Calculated properties

| Compound | Symmetry | Case | Functional | Result | experiment |
|---|---|---|---|---|---|
| LaCuOTe | P4/nmm | on the r2SCAN structure | DD-r2SCANH with spin-orbit coupling | calculated smallest direct gap 2.12 eV | band gap = 2.31 eV (298 K, bulk sample) |
| ZnCr₂O₄ | #227 | - | rVV10 | compression modulus 180 GPa | bulk modulus = 183.1 GPa (spinel) |
| skutterudite RhAs₃ | - | - | r2SCAN+D3 | isotropic shear modulus 86.0 GPa; polycrystalline elastic modulus E 212 GPa; polycrystalline Poisson's ratio ν 0.235; elastic modulus C11 258 GPa; elastic modulus C12 71.5 GPa; elastic modulus C13 71.5 GPa | - |
| cubic perovskite RbMnF₃ | - | - | HSEsol | a 4.198 angstrom | a = 4.25 Å |